Task: estimate the MS1 result for MgHg4Te5 [#160].
Answer: computed energy band gap 0.00 eV

Q: What does PBEsol give for InSn3C3N [Pm]?
A: The min. optical phonon freq. at Γ (imag. as negative) is 92.25 cm^-1.

Task: estimate the r2SCAN result for CuScS2 [#122] (+2.25% shear strain between [001] and [110]).
Answer: computed Eg (direct) 1.508 eV
When unstrained CuScS2 (P3m1) is measured, the smallest direct gap is 2.3 eV (optical absorption).

Q: What does HISS give for Mg3Zn2Se5 [I-4m2]?
A: The computed Eg (direct) is 3.437 eV.

Task: estimate the HISS result for CuGa2AsSe2 [#119].
Answer: computed energy band gap 1.38 eV

Q: What does PBEsol+D3 give for Ag2HgCl2Br2 [#5] (+2.25% shear strain between [001] and [010])?
A: The computed energy band gap is 1.11 eV.

Task: estimate the PBEsol result for YGaN2 [#122].
Answer: ε(0) 20.7

Q: What does WC give for CdB2ZrS3O3 [P1]?
A: The directionally averaged hole effective mass (harmonic mean) is 1.706 m_0.

Q: What does MACE-MPA-0 (machine-learned potential) give for Ba3CaAu [#221]?
A: The min. optical phonon freq. at Γ (imag. as negative) is 39.49 cm^-1.

Task: estimate the PET-OMat-S (machine-learned potential) result for Hf2IrRh [#225].
Answer: cell volume per atom 17.5 Å³/atom

Task: estimate the TM result for HfRuCuSi2 [I-4m2].
Answer: cell volume per atom 14.3 Å³/atom

Task: estimate the PET-OMAD-S (machine-learned potential) result for CaPd2Ag4 [#139].
Answer: min. optical phonon freq. at Γ (imag. as negative) 62.17 cm^-1